Calculated properties

Sc5AsO4 (Immm) by MACE-MPA-0 (machine-learned potential) → volume 13.1 A^3/atom
ordered InP0.4As0.4Sb0.2 (R3m, #160) by DFT (LDA) → volume 27.9 A^3/atom
La2Co2PbGe3Si2 (Cm) by DFT-PBEsol → volume 18.7 A^3/atom
ordered CaSi0.25Ge0.75 (Cm, #8) by DFT-PBEsol → volume 23.7 A^3/atom
Sr2CuZn2Sb3 (P63/mmc, #194), external pressure of 2 GPa by MACE-MPA-0+D3(BJ) (machine-learned potential) → volume 24.9 A^3/atom
YPt5 (Cm, #8) by DFT-r2SCAN → volume 17.4 A^3/atom
TeAsCl (C2/m, #12) by r2SCAN+D3(BJ) → volume 26.7 A^3/atom
Sc2TiLaO6 (R3, #146) by MACE-MPA-0 (machine-learned potential) → volume 12.7 A^3/atom
SnPt2SSe5 (P3m1, #156), under biaxial strain of -2.4% in the (0001) plane by rev-vdW-DF2 → volume 21.9 A^3/atom
tin monocarbide (P3m1, #156) by DFT-PBEsol → volume 15.9 A^3/atom
KErO2 (R-3m), +1.6% uniaxial strain along [0001] by DFT-PBEsol (remark: doubtful: the cells may be in different spin or electronic states, so their differences needn't come from the stated change) → volume 15.6 A^3/atom; vs observed: unstrained KErO2 (R-3m): volume = 15.78 Å³/atom (diffraction)
PdTaF6 (Fm-3m, #225) by DFT-r2SCAN → volume 19.8 A^3/atom
Nb3Cu (Cmmm, #65) by DFT-PBEsol → volume 16.1 A^3/atom
C2HgN2O2 (Cmce), at 4.5 GPa by HSE06+D3 → volume 13.2 A^3/atom
Cu4Co3IrTe8 (R-3m, #166) by SevenNet-l3i5 (machine-learned potential) → volume 24.3 A^3/atom
Sc5GeSeS4 (C2/m, #12), under biaxial strain of +2.4% in the (010) plane by DFT-HSE06 → volume 21.0 A^3/atom
CrWF6 (R-3) by DFT-PBEsol (remark: doubtful) → volume 13.6 A^3/atom
Ni2Se3 (R-3, #148) by DFT-PBEsol → volume 16.6 A^3/atom
Ga5AlSb3As3 (P3m1) by PET-OMAD-S (machine-learned potential) → volume 25.7 A^3/atom
Sb2Al2NAs3 (P-4m2) by SevenNet-l3i5 (machine-learned potential) → volume 24.2 A^3/atom
FePd7 (I4/mmm, #139) by HSEsol → volume 14.2 A^3/atom
C12H6Se6 (C2/c, #15) by HSE06+D3(BJ) → volume 14.7 A^3/atom; vs observed: volume = 16.01 Å³/atom (295 K, diffraction)
SnCd3STe3 (P3m1), -0.8% biaxial strain in the (11-20) plane by SevenNet-0 (machine-learned potential) → volume 35.0 A^3/atom
MgTaRh2 (Fm-3m) by BLYP → volume 16.2 A^3/atom